Calculated properties

Task: estimate the HSE06 result for cubic RhCu$_{7}$ in Fm-3m, cubic.
Answer: V/N 12 Å³ per atom

Task: estimate the PBEsol result for trigonal Ti$_{5}$MoC$_{3}$N$_{3}$ in P3m1, trigonal.
Answer: V/N 10 Å³ per atom

Q: What does PBEsol give for hexagonal TaN in P-62m, hexagonal (-1.6% equibiaxial strain in (0001))?
A: The V/N is 11 Å³ per atom.
When unstrained TaN (P-62m) is measured, the volume is 11.34 Å³/atom (diffraction).

Q: What does HSE06 give for Pb4Se3Te in C2/m?
A: The V/N is 31 Å³ per atom.

Q: What does HSE06 give for orthorhombic TiIrRhPt in Pmmm, orthorhombic (+3% uniaxial strain parallel to [100])?
A: The V/N is 14 Å³ per atom.

Task: estimate the HSE06 result for cubic Co$_{3}$PtN in Pm-3m, cubic.
Answer: V/N 11 Å³ per atom

Q: What does PBEsol give for cubic AlVO$_{4}$ in F-43m, cubic (under 6 GPa pressure)?
A: The V/N is 20 Å³ per atom.

Q: What does LDA give for orthorhombic Sc$_{4}$Se$_{3}$SCl$_{4}$ in Fmm2, orthorhombic (+1% equibiaxial strain in (001))?
A: The V/N is 23 Å³ per atom.

Q: What does HSE06 give for orthorhombic TiMoN in Imma, orthorhombic?
A: The V/N is 12 Å³ per atom.

Task: estimate the optB86b-vdW result for L12 Ni$_{3}$Si.
Answer: V/N 11 Å³ per atom

Q: What does HSE12s give for orthorhombic La$_{2}$InGa$_{3}$Al$_{4}$ in Amm2, orthorhombic?
A: The V/N is 21 Å³ per atom.

Q: What does HSE06 give for cubic Mg$_{2}$Y in Fd-3m, cubic?
A: The V/N is 26 Å³ per atom.
Measurements on Mg2Y (P63/mmc) find a volume of 25.65 Å³/atom (diffraction).

Task: estimate the r²SCAN result for MoIr2Ga in P4/mmm.
Answer: V/N 14 Å³ per atom

Q: What does HSE06+D3(BJ) give for hexagonal Sb$_{2}$Te in P-3m1, trigonal (+1% equibiaxial strain in (0001))?
A: The V/N is 30 Å³ per atom.

Task: estimate the SevenNet-l3i5 (machine-learned potential) result for orthorhombic NbCo$_{5}$ in Cmmm, orthorhombic.
Answer: V/N 12 Å³ per atom

Task: estimate the PBEsol result for orthorhombic Nb$_{11}$Ni in Immm, orthorhombic.
Answer: V/N 17 Å³ per atom

Task: estimate the rVV10 result for monoclinic ZrTiMo$_{2}$S$_{8}$ in Cm, monoclinic.
Answer: V/N 20 Å³ per atom

Task: estimate the PBEsol result for monoclinic Rb$_{2}$SrPb$_{2}$Se$_{4}$ in C2/m, monoclinic.
Answer: V/N 34 Å³ per atom

Task: estimate the r2SCAN+D3(BJ) result for trigonal Cs$_{6}$OSe$_{2}$ in P-3m1, trigonal.
Answer: V/N 38 Å³ per atom

Task: estimate the PET-OMat-S (machine-learned potential) result for In3AlAs4 in I-42m.
Answer: V/N 28 Å³ per atom

Q: What does PBEsol give for SnHgS2 in R3m?
A: The V/N is 25 Å³ per atom.

Q: What does HSEsol give for RuNiCuAl3 in Amm2?
A: The V/N is 13 Å³ per atom.

Q: What does HSE06+D3(BJ) give for trigonal ZrTiSnS$_{6}$ in P3m1, trigonal (-1% uniaxial strain parallel to [11-20])?
A: The V/N is 20 Å³ per atom.

Task: estimate the HSE06 result for monoclinic K$_{2}$Li$_{3}$I$_{5}$ in C2/m, monoclinic.
Answer: V/N 35 Å³ per atom

Q: What does PBEsol+U give for monoclinic BaAg$_{2}$TiF$_{8}$ in P2/m, monoclinic?
A: The V/N is 15 Å³ per atom.

Q: What does PBEsol give for cubic perovskite BaNbO3 in Pm-3m?
A: The V/N is 14 Å³ per atom.
In experiments on BaNbO3 (Pm-3m), the volume is 13.18 Å³/atom (diffraction).

Q: What does MACE-MPA-0 (machine-learned potential) give for orthorhombic LaYMn$_{2}$Co$_{2}$Sb$_{4}$ in C222, orthorhombic (remark: doubtful: it relaxed to a cell whose proportions differ from the given one's by over 8%)?
A: The V/N is 21 Å³ per atom.

Q: What does LDA give for HgZnSn2Bi4 in I-4?
A: The V/N is 35 Å³ per atom.

Task: estimate the MACE-MPA-0 (machine-learned potential) result for CuGeP2 in I-42d.
Answer: V/N 19 Å³ per atom

Q: What does SevenNet-0 (machine-learned potential) give for hexagonal Y$_{3}$CoAl$_{3}$Si$_{2}$ in P-62m, hexagonal?
A: The V/N is 19 Å³ per atom.

Q: What does rMS-RPBEl give for zinc-blende BeTe?
A: The V/N is 23 Å³ per atom.

Task: estimate the MACE-MPA-0 (machine-learned potential) result for orthorhombic SrCu$_{3}$O$_{4}$ in Cmmm, orthorhombic (-1.5% uniaxial strain parallel to [010]).
Answer: V/N 14 Å³ per atom